Calculated properties

Compound, Symmetry, System, expt., Functional, Remark, Result
tetragonal CeO4V, #141, -, "band gap 1.8 eV (powder, diffuse reflectance)", r²SCAN+U, -, calculated min. direct gap 0.06 eV; calculated band gap including spin-orbit coupling 0.00 eV
InN, #61, "gap: G0W0, wavelength: 193, period: 100, width: 30, height: 150", -, "Meep, on r²SCAN with the gap of G0W0@r²SCAN", -, WGP extinction ratio at 193 nm 30.8 dB; TM transmittance of the wire-grid polarizer at 193 nm 29 %
NaPt2Y, #225, -, -, r²SCAN, -, magnetic moment 0.00 Bohr magnetons per atom
Fe2NiPd, #123, -, -, GGA-PBEsol, -, "ρel-ph (T = 300 K, lowest-resistivity direction) 2.25 μΩ·cm; average transport spin polarization P (phonon scattering only) 85 %; magnitude of the mean phonon-limited current spin polarization 85 %; highest spin polarisation of the phonon-limited conductivity along any direction 86 %"
Ti2RuRh, Fm-3m, (331) surface, -, GGA-PBEsol, -, surface energy σ 2.41 J m-2
B4DyZr, #191, -, -, r²SCAN, 4f moments left out, magnetic moment 0.00 Bohr magnetons per atom
tetragonal perovskite O3PbTi, -, -, density 7.78 g/cm³ (ceramic), HSE, -, calculated min. direct gap 3.96 eV; ρ 7.41 g cm⁻³; decomposition energy (negative if stable) -15 meV/atom
Ca2Te3Y, #164, -, -, r²SCAN, -, E_form -1.79 eV/atom